Calculated properties

Compound  Symmetry  System  Theory  Remark  Result  experiment
orthorhombic SiSe2  -  -  HSEsol  -  lattice constant a 6.268 Å; length of lattice vector b 9.677 Å; c 5.845 Å  a = 6.003 Å (quoted from Pearson's Handbook, on the paper's own axes)
cubic Laves phase Ir2La  -  -  vdW-DF3-opt2  -  formation energy from the elements -0.74 eV/atom  -
spinel ZnGa2O4  Fd-3m  -  B3LYP  -  formation energy from the elements -1.93 eV/atom  -
V3BiPb3O12  Cc  structure relaxed at the r²SCAN level  CAM-B3LYP  -  theoretical E_gap 6.64 eV  -
YbNaP2S6  P-1  -  DFT-PBE  -  net spin moment 0.10 μB per atom  -
zircon-type ErPO4  -  -  BLYP  4f levels left out  theoretical E_gap 5.84 eV  -
zinc-blende CuCl  F-43m  -  DFT-r2SCAN  -  mean atomic volume 19.2 Å³ per atom  volume 19.90 Å³/atom (diffraction)
monoclinic KClO3  P2_1/m  -  optB88-vdW  -  mean atomic volume 16.9 Å³ per atom  volume 17.05 Å³/atom (diffraction)
perovskite ScNdO3  -  -  vdW-DF3-opt2  4f levels left out  theoretical E_gap 4.35 eV  ScNdO3 (Pnma): band gap 5.52 eV (film, ellipsometry)
β-BeI2  -  -  DFT-PBEsol  -  lattice constant a 12.415 Å; c 21.068 Å  a = 12.19, c = 21.325 Å (diffraction)
CdI2-type VCl2  -  -  r²SCANh  -  lattice constant a 3.592 Å; c 6.092 Å  a = 3.601, c = 5.835 Å (CdI2 type)
Rh3Ce  Pm-3m  -  BLYP  -  formation energy from the elements -0.68 eV/atom  -
siderite (FeCO3)  -  -  vdW-DF3-opt2  -  mean atomic volume 9.5 Å³ per atom  volume 9.75 Å³/atom (diffraction)
orthorhombic PdS2  -  -  B3LYP  it relaxed far from the starting structure  mean atomic volume 40.6 Å³ per atom  volume 18.99 Å³/atom (diffraction)
BaLiB9O15  R-3c  structure relaxed at the r²SCAN level  G0W0 from r²SCAN  -  theoretical direct band gap 9.02 eV  -
C49 ZrSi2  -  -  rVV10  -  bulk modulus 120 GPa  -
monoclinic Mo2FeBi3O12  -  -  r²SCAN0  -  mean atomic volume 13.7 Å³ per atom  -
wulfenite (PbMoO4)  I41/a  -  BEEF-vdW  -  formation energy from the elements -1.88 eV/atom  formation enthalpy -1051.9 kJ/mol (wulfenite, 298.15 K)
rock-salt RbI  Fm-3m  -  revPBE  -  electronic dielectric constant 2.53  electronic permittivity 2.63 (NaCl structure, square of refractive index)
Nb2Tl4S11  P-1  geometry optimized at the r²SCAN+rVV10 level  G0W0 from PBE  -  theoretical direct band gap 2.04 eV  -
B4C  Cm  -  B3LYP  -  mean atomic volume 7.2 Å³ per atom  -
B2 FeTi  -  -  DFT-r2SCAN  -  lattice constant a 2.941 Å  a = 2.975 Å (CsCl type)
molybdite (MoO3)  -  -  DFT-r2SCAN  -  highest zone-center phonon frequency with LO-TO splitting 1061 cm-1  -
KSb5S8  Pc  on the r2SCAN+rVV10 structure  DD-r²SCANH with r²SCAN's spin-orbit coupling  -  theoretical E_gap 2.27 eV  optical gap 1.82 eV (crystalline)